Calculated properties

Calculations on β-WP<sub>2</sub> (+2% [010] uniaxial strain) with PBE yield a V/N of 15.1 Å^3/atom. In the lab, unstrained WP2 (Cmc21) shows a volume of 14.64 Å³/atom (diffraction). Calculations on HfTi<sub>3</sub>Si<sub>8</sub> (Amm2) with PET-OMAD-S (machine-learned potential) yield a V/N of 14.4 Å^3/atom. Calculations on wurtzite AlAs (P63mc) (+1.5% biaxial strain in the (0001) plane) with PBE yield a V/N of 24.1 Å^3/atom. In the lab, unstrained AlAs (F-43m) shows a volume of 22.67 Å³/atom (diffraction). With PBE, we obtain for NiAgCu<sub>4</sub>Al<sub>2</sub> (R3m) (+1.6% [11-20] uniaxial strain) a V/N of 13.2 Å^3/atom. Calculations on TaNb<sub>3</sub>N<sub>4</sub> (Pmm2) with LAK yield a V/N of 11.1 Å^3/atom. Calculations on PdPtCu<sub>6</sub> (Fm-3m) with r2SCAN yield a V/N of 12.4 Å^3/atom. Calculations on CdZnSeS (Pmm2) (biaxial ε<sub>∥</sub> = -1%, (001) plane) with PBE+D4 yield a V/N of 23.7 Å^3/atom. Calculations on La2YScO6 (P3m1) with SevenNet-l3i5 (machine-learned potential) yield a V/N of 14.6 Å^3/atom. With SevenNet-l3i5 (machine-learned potential), we obtain for HfSi<sub>4</sub>C<sub>5</sub> (I-4) a V/N of 11.3 Å^3/atom. Calculations on Fe<sub>2</sub>PtNi (Cmmm) (biaxial ε<sub>∥</sub> = -3%, (010) plane) with MACE-MPA-0 (machine-learned potential) yield a V/N of 12.6 Å^3/atom. With PBE, we obtain for Ag2TiMoO6 (P4/mmm) a V/N of 12.0 Å^3/atom. Calculations on Sr<sub>2</sub>TiSnO<sub>6</sub> (Pmm2) with PBEsol yield a V/N of 12.6 Å^3/atom.